## NbNCl [Pmmn, No. 59]
r²SCAN+rVV10, harmonic results
lowest optical phonon frequency ω$_{opt}$(Γ) in r2SCAN (< 0 if imaginary): 132 cm⁻¹
highest zone-centre mode frequency from r²SCAN, neglecting LO–TO splitting: 593 cm⁻¹
lowest phonon frequency at cell-doubling wave vectors from r2SCAN (negative values denote imaginary modes): -135 cm⁻¹
max. imag. phonon freq. (r2SCAN, listed as negative, 0 if none): -135 cm⁻¹
highest phonon frequency calculated with r2SCAN: 630 cm⁻¹

## B2 RhGa
r²SCAN, harmonic results
lowest optical phonon frequency ω$_{opt}$(Γ) in r2SCAN (< 0 if imaginary): 190 cm⁻¹
highest zone-centre mode frequency from r²SCAN, neglecting LO–TO splitting: 190 cm⁻¹
lowest phonon frequency at cell-doubling wave vectors from r2SCAN (negative values denote imaginary modes): 99 cm⁻¹
max. imag. phonon freq. (r2SCAN, listed as negative, 0 if none): 0 cm⁻¹
highest phonon frequency calculated with r2SCAN: 242 cm⁻¹
average phonon frequency (r2SCAN): 161 cm⁻¹

## strontium silver phosphide (SrAgP) [P6$_{3}$/mmc, No. 194], element: Sr
r²SCAN, harmonic results
lowest optical phonon frequency ω$_{opt}$(Γ) in r2SCAN (< 0 if imaginary): 77 cm⁻¹
highest zone-centre mode frequency from r²SCAN, neglecting LO–TO splitting: 241 cm⁻¹
lowest phonon frequency at cell-doubling wave vectors from r2SCAN (negative values denote imaginary modes): 47 cm⁻¹
max. imag. phonon freq. (r2SCAN, listed as negative, 0 if none): 0 cm⁻¹
highest phonon frequency calculated with r2SCAN: 294 cm⁻¹
average phonon frequency (r2SCAN): 142 cm⁻¹

## CsIBr [I4/mmm, No. 139]
r²SCAN, harmonic results
lowest optical phonon frequency ω$_{opt}$(Γ) in r2SCAN (< 0 if imaginary): 17 cm⁻¹
highest zone-centre mode frequency from r²SCAN, neglecting LO–TO splitting: 171 cm⁻¹
lowest phonon frequency at cell-doubling wave vectors from r2SCAN (negative values denote imaginary modes): 6 cm⁻¹
max. imag. phonon freq. (r2SCAN, listed as negative, 0 if none): 0 cm⁻¹
highest phonon frequency calculated with r2SCAN: 173 cm⁻¹
average phonon frequency (r2SCAN): 62 cm⁻¹

## NaBTeO$_{5}$ [C2/c, No. 15]
r²SCAN, harmonic results
lowest optical phonon frequency ω$_{opt}$(Γ) in r2SCAN (< 0 if imaginary): -79 cm⁻¹
highest zone-centre mode frequency from r²SCAN, neglecting LO–TO splitting: 963 cm⁻¹
lowest phonon frequency at cell-doubling wave vectors from r2SCAN (negative values denote imaginary modes): -80 cm⁻¹
max. imag. phonon freq. (r2SCAN, listed as negative, 0 if none): -80 cm⁻¹
highest phonon frequency calculated with r2SCAN: 998 cm⁻¹

## Sr2HfTiO6 [I4/m]
r²SCAN, harmonic results
lowest optical phonon frequency ω$_{opt}$(Γ) in r2SCAN (< 0 if imaginary): -9 cm⁻¹
highest zone-centre mode frequency from r²SCAN, neglecting LO–TO splitting: 830 cm⁻¹
lowest phonon frequency at cell-doubling wave vectors from r2SCAN (negative values denote imaginary modes): 29 cm⁻¹
highest phonon frequency calculated with r2SCAN: 830 cm⁻¹

## pyrochlore TlTaO$_{3}$
r²SCAN, harmonic results
lowest optical phonon frequency ω$_{opt}$(Γ) in r2SCAN (< 0 if imaginary): -33 cm⁻¹
highest zone-centre mode frequency from r²SCAN, neglecting LO–TO splitting: 866 cm⁻¹
lowest phonon frequency at cell-doubling wave vectors from r2SCAN (negative values denote imaginary modes): -31 cm⁻¹
max. imag. phonon freq. (r2SCAN, listed as negative, 0 if none): -33 cm⁻¹
highest phonon frequency calculated with r2SCAN: 867 cm⁻¹

## Ca$_{2}$Al$_{2}$(B$_{2}$O$_{5}$)(BO$_{3}$)$_{2}$ [P-1, No. 2]
r²SCAN, harmonic results
lowest optical phonon frequency ω$_{opt}$(Γ) in r2SCAN (< 0 if imaginary): 96 cm⁻¹
highest zone-centre mode frequency from r²SCAN, neglecting LO–TO splitting: 1399 cm⁻¹
lowest phonon frequency at cell-doubling wave vectors from r2SCAN (negative values denote imaginary modes): 69 cm⁻¹
max. imag. phonon freq. (r2SCAN, listed as negative, 0 if none): 0 cm⁻¹
highest phonon frequency calculated with r2SCAN: 1523 cm⁻¹
average phonon frequency (r2SCAN): 561 cm⁻¹

## Pd$_{3}$S$_{4}$Cl$_{2}$ [C2/m, No. 12]
r²SCAN+rVV10, harmonic results
lowest optical phonon frequency ω$_{opt}$(Γ) in r2SCAN (< 0 if imaginary): 42 cm⁻¹
highest zone-centre mode frequency from r²SCAN, neglecting LO–TO splitting: 442 cm⁻¹
lowest phonon frequency at cell-doubling wave vectors from r2SCAN (negative values denote imaginary modes): -10 cm⁻¹
max. imag. phonon freq. (r2SCAN, listed as negative, 0 if none): -10 cm⁻¹
highest phonon frequency calculated with r2SCAN: 446 cm⁻¹

## RbLiSiP2 [P4222]
r²SCAN+rVV10, harmonic results
lowest optical phonon frequency ω$_{opt}$(Γ) in r2SCAN (< 0 if imaginary): 45 cm⁻¹
highest zone-centre mode frequency from r²SCAN, neglecting LO–TO splitting: 511 cm⁻¹
lowest phonon frequency at cell-doubling wave vectors from r2SCAN (negative values denote imaginary modes): 25 cm⁻¹
max. imag. phonon freq. (r2SCAN, listed as negative, 0 if none): 0 cm⁻¹
highest phonon frequency calculated with r2SCAN: 511 cm⁻¹
average phonon frequency (r2SCAN): 254 cm⁻¹

## rubidium gold selenide (RbAuSe) [Cmcm, No. 63], element: Rb
r²SCAN+rVV10, harmonic results
lowest optical phonon frequency ω$_{opt}$(Γ) in r2SCAN (< 0 if imaginary): 19 cm⁻¹
highest zone-centre mode frequency from r²SCAN, neglecting LO–TO splitting: 235 cm⁻¹
lowest phonon frequency at cell-doubling wave vectors from r2SCAN (negative values denote imaginary modes): -4 cm⁻¹
highest phonon frequency calculated with r2SCAN: 243 cm⁻¹

## potassium aluminum hydride (KAl$_{2}$H$_{7}$) [P-1, No. 2]
r²SCAN, harmonic results
lowest optical phonon frequency ω$_{opt}$(Γ) in r2SCAN (< 0 if imaginary): 84 cm⁻¹
highest zone-centre mode frequency from r²SCAN, neglecting LO–TO splitting: 1867 cm⁻¹
lowest phonon frequency at cell-doubling wave vectors from r2SCAN (negative values denote imaginary modes): -29 cm⁻¹
max. imag. phonon freq. (r2SCAN, listed as negative, 0 if none): -46 cm⁻¹
highest phonon frequency calculated with r2SCAN: 1920 cm⁻¹

## (SOCl2)2(Cl2) [P-1]
r²SCAN+D4, harmonic results
lowest optical phonon frequency ω$_{opt}$(Γ) in r2SCAN (< 0 if imaginary): 34 cm⁻¹
highest zone-centre mode frequency from r²SCAN, neglecting LO–TO splitting: 1231 cm⁻¹
lowest phonon frequency at cell-doubling wave vectors from r2SCAN (negative values denote imaginary modes): 13 cm⁻¹
max. imag. phonon freq. (r2SCAN, listed as negative, 0 if none): 0 cm⁻¹
highest phonon frequency calculated with r2SCAN: 1237 cm⁻¹
average phonon frequency (r2SCAN): 251 cm⁻¹

## RbLi2Br3 [Cmc21]
r²SCAN+rVV10, harmonic results
lowest optical phonon frequency ω$_{opt}$(Γ) in r2SCAN (< 0 if imaginary): 21 cm⁻¹
highest zone-centre mode frequency from r²SCAN, neglecting LO–TO splitting: 377 cm⁻¹
lowest phonon frequency at cell-doubling wave vectors from r2SCAN (negative values denote imaginary modes): -22 cm⁻¹
max. imag. phonon freq. (r2SCAN, listed as negative, 0 if none): -22 cm⁻¹
highest phonon frequency calculated with r2SCAN: 384 cm⁻¹

## CaF2 [Fm-3m]
r²SCAN, harmonic results
lowest optical phonon frequency ω$_{opt}$(Γ) in r2SCAN (< 0 if imaginary): 262 cm⁻¹
highest zone-centre mode frequency from r²SCAN, neglecting LO–TO splitting: 328 cm⁻¹
lowest phonon frequency at cell-doubling wave vectors from r2SCAN (negative values denote imaginary modes): 143 cm⁻¹
max. imag. phonon freq. (r2SCAN, listed as negative, 0 if none): 0 cm⁻¹
highest phonon frequency calculated with r2SCAN: 476 cm⁻¹
average phonon frequency (r2SCAN): 259 cm⁻¹
observed: highest zone-centre phonon 320 cm⁻¹ (fluorite, Raman spectroscopy)

## ytterbium gold germanide (YbAuGe) [P6$_{3}$/mmc, No. 194]
r²SCAN, harmonic results
lowest optical phonon frequency ω$_{opt}$(Γ) in r2SCAN (< 0 if imaginary): -48 cm⁻¹
highest zone-centre mode frequency from r²SCAN, neglecting LO–TO splitting: 196 cm⁻¹
lowest phonon frequency at cell-doubling wave vectors from r2SCAN (negative values denote imaginary modes): -37 cm⁻¹
max. imag. phonon freq. (r2SCAN, listed as negative, 0 if none): -48 cm⁻¹
highest phonon frequency calculated with r2SCAN: 219 cm⁻¹

## monoclinic PaTaO5 (protactinium tantalum oxide) [C2/c, no. 15]
r²SCAN+rVV10, harmonic results
lowest optical phonon frequency ω$_{opt}$(Γ) in r2SCAN (< 0 if imaginary): 74 cm⁻¹
highest zone-centre mode frequency from r²SCAN, neglecting LO–TO splitting: 932 cm⁻¹
lowest phonon frequency at cell-doubling wave vectors from r2SCAN (negative values denote imaginary modes): 36 cm⁻¹
max. imag. phonon freq. (r2SCAN, listed as negative, 0 if none): 0 cm⁻¹
highest phonon frequency calculated with r2SCAN: 932 cm⁻¹
average phonon frequency (r2SCAN): 328 cm⁻¹

## LiBF4 [I-42m]
r²SCAN+rVV10, harmonic results
remark: relaxed again to a c axis 12% shorter than its try's
lowest optical phonon frequency ω$_{opt}$(Γ) in r2SCAN (< 0 if imaginary): 153 cm⁻¹
highest zone-centre mode frequency from r²SCAN, neglecting LO–TO splitting: 1041 cm⁻¹
lowest phonon frequency at cell-doubling wave vectors from r2SCAN (negative values denote imaginary modes): 34 cm⁻¹
max. imag. phonon freq. (r2SCAN, listed as negative, 0 if none): -46 cm⁻¹
highest phonon frequency calculated with r2SCAN: 1178 cm⁻¹

## titanium tin boride (Ti$_{2}$SnB) [R-3m, No. 166]
r²SCAN, harmonic results
lowest optical phonon frequency ω$_{opt}$(Γ) in r2SCAN (< 0 if imaginary): 63 cm⁻¹
highest zone-centre mode frequency from r²SCAN, neglecting LO–TO splitting: 824 cm⁻¹
lowest phonon frequency at cell-doubling wave vectors from r2SCAN (negative values denote imaginary modes): 38 cm⁻¹
max. imag. phonon freq. (r2SCAN, listed as negative, 0 if none): 0 cm⁻¹
highest phonon frequency calculated with r2SCAN: 824 cm⁻¹
average phonon frequency (r2SCAN): 306 cm⁻¹

## BiBO$_{3}$ [R3m, No. 160]
r²SCAN+rVV10, harmonic results
lowest optical phonon frequency ω$_{opt}$(Γ) in r2SCAN (< 0 if imaginary): 121 cm⁻¹
highest zone-centre mode frequency from r²SCAN, neglecting LO–TO splitting: 1221 cm⁻¹
lowest phonon frequency at cell-doubling wave vectors from r2SCAN (negative values denote imaginary modes): -97 cm⁻¹
max. imag. phonon freq. (r2SCAN, listed as negative, 0 if none): -97 cm⁻¹
highest phonon frequency calculated with r2SCAN: 1366 cm⁻¹

## NaInTe2 [I4/mcm], element: Na
r²SCAN, harmonic results
lowest optical phonon frequency ω$_{opt}$(Γ) in r2SCAN (< 0 if imaginary): 35 cm⁻¹
highest zone-centre mode frequency from r²SCAN, neglecting LO–TO splitting: 191 cm⁻¹
lowest phonon frequency at cell-doubling wave vectors from r2SCAN (negative values denote imaginary modes): 23 cm⁻¹
max. imag. phonon freq. (r2SCAN, listed as negative, 0 if none): 0 cm⁻¹
highest phonon frequency calculated with r2SCAN: 197 cm⁻¹
average phonon frequency (r2SCAN): 92 cm⁻¹

## AlSbO$_{4}$ [P2/c, No. 13]
r²SCAN, harmonic results
lowest optical phonon frequency ω$_{opt}$(Γ) in r2SCAN (< 0 if imaginary): 182 cm⁻¹
highest zone-centre mode frequency from r²SCAN, neglecting LO–TO splitting: 807 cm⁻¹
lowest phonon frequency at cell-doubling wave vectors from r2SCAN (negative values denote imaginary modes): 111 cm⁻¹
max. imag. phonon freq. (r2SCAN, listed as negative, 0 if none): 0 cm⁻¹
highest phonon frequency calculated with r2SCAN: 839 cm⁻¹
average phonon frequency (r2SCAN): 455 cm⁻¹

## sodium aluminum fluoride (Na$_{2}$Al$_{3}$F$_{11}$) [Cmcm, No. 63]
r²SCAN+rVV10, harmonic results
lowest optical phonon frequency ω$_{opt}$(Γ) in r2SCAN (< 0 if imaginary): 24 cm⁻¹
highest zone-centre mode frequency from r²SCAN, neglecting LO–TO splitting: 882 cm⁻¹
lowest phonon frequency at cell-doubling wave vectors from r2SCAN (negative values denote imaginary modes): -50 cm⁻¹
max. imag. phonon freq. (r2SCAN, listed as negative, 0 if none): -50 cm⁻¹
highest phonon frequency calculated with r2SCAN: 907 cm⁻¹

## α-MoTe$_{2}$
r²SCAN+D4, harmonic results
lowest optical phonon frequency ω$_{opt}$(Γ) in r2SCAN (< 0 if imaginary): -12 cm⁻¹
highest zone-centre mode frequency from r²SCAN, neglecting LO–TO splitting: 293 cm⁻¹
lowest phonon frequency at cell-doubling wave vectors from r2SCAN (negative values denote imaginary modes): -9 cm⁻¹
max. imag. phonon freq. (r2SCAN, listed as negative, 0 if none): -12 cm⁻¹
highest phonon frequency calculated with r2SCAN: 293 cm⁻¹
observed: highest zone-centre phonon 290 cm⁻¹ (micro-Raman)